## Ga2BN3 [R3]
HSE06 hybrid DFT results
calculated band gap: 3.95 eV

## B1 LaTe
GGA-PBEsol results
second-order elastic constant C44: 7.72 GPa

## rock-salt AgCl [Fm-3m], -3% biaxial strain in the (111) plane
GGA-PBEsol results
static k value: 11.7
expt.: unstrained AgCl (Fm-3m): static permittivity 11.2 (298 K, at 1 MHz)

## Si2CGe [P-4m2, no. 115], +2% [110] uniaxial strain
LAK results
energy relative to the unstrained structure: 3.815 meV per atom
applied uniaxial stress (σ > 0 for tension): 4.088 GPa

## ordered Sn0.2Si0.8C [P3m1, no. 156], [1-100]–[11-20] shear strain: +3.38%
GFN1-xTB (tight binding) results
directionally averaged hole effective mass (harmonic mean): 1.139 mₑ
energy relative to the unstrained structure: 5.713 meV per atom
σ_shear: 4.647 GPa

## Al3Ga2BN6 [Cm, no. 8]
SevenNet-0 (machine-learned potential) results
volume per atom: 10.1 Å^3/atom

## B-Ta2O5, at 6 gigapascals
PET-OMat-S (machine-learned potential) results
volume per atom: 11.8 Å^3/atom
expt.: Ta2O5 (Pmmm) at ambient pressure: volume 12.73 Å³/atom (diffraction)

## Sn2Ge5S7 [C2/m]
PET-OMAD-S (machine-learned potential) results
ΔEf: -0.32 eV per atom